DFT results

Crystal; Space group; Case; experimental value; Theory; Remark; Result
MgZn2O3; I-4m2; biaxially strained by +2% in the (001) plane, cell otherwise fixed; MgZn2O3 (alloy, P63mc): band gap 3.99 eV (film, optical transmission); GGA-PBEsol; -; computed bandgap 1.32 eV
CsCl-type PdIn; -; uniaxial strain ∥ [110]: -0.8%; -; r²SCAN; without LO-TO splitting; highest phonon wavenumber at q = 0 (without LO–TO splitting) 144 cm-1
CaAuCuSi2; I-4m2; -; -; SOGGA11; -; DOS near E_F (about ±0.2 eV) 0.309 states/eV per atom
CdZn3SeTe3; Amm2; biaxially strained by -0.5% in the (010) plane; -; M08-HX; -; computed minimum direct energy gap 4.292 eV
LaCoNiP2; I-4m2; -; -; PBEsol+SOC; -; net spin moment 0.21 Bohr magnetons per atom
NaAlSe2O8; C2/m; -; -; GGA-PBEsol; -; cell volume per atom 12.9 A^3/atom
LaLu3N2Se2F2; Cm; biaxially strained by +0.5% in the (010) plane; -; r²SCAN; -; "maximum first-shell bond length around nitrogen 2.358 angstrom; lattice strain perpendicular to the (010) planes -0.253 %"
Cd3As2O8; P-1; -; Cd3As2O8 (P21/c): volume 13.91 Å³/atom (diffraction); HSE; -; cell volume per atom 14.7 A^3/atom
MgNiCuZn; F-43m; at 7.5 GPa; -; SCAN; -; "DOS near E_F (about ±0.2 eV) 0.390 states/eV per atom; average Fermi velocity 8.168 10⁵ m/s"
Ba4Tl3InAs4; Cm; -; -; GGA-PBEsol; doubtful; low-frequency dielectric constant 18.3
CSe2; Pa-3; -; -; MACE-MPA-0+D3(BJ) (machine-learned potential); -; E_f 0.69 eV atom⁻¹
η-Mn3N2; I4/mmm; biaxially strained by -1.5% in the (001) plane; -; AM05; -; net spin moment 0.00 Bohr magnetons per atom
Ti2GaN; R-3m; at 5 GPa; -; HSE; -; cell volume per atom 12.5 A^3/atom
Cs2KOI; P4/mmm; -; -; HSE; -; E_f -1.26 eV atom⁻¹
Ta2WB2; P4/mbm; -; -; r²SCAN; -; computed bandgap 0.00 eV
MgGeN2; P3m1; uniaxial strain ∥ [0001]: -3%; -; r²SCAN; -; cell volume per atom 11.7 A^3/atom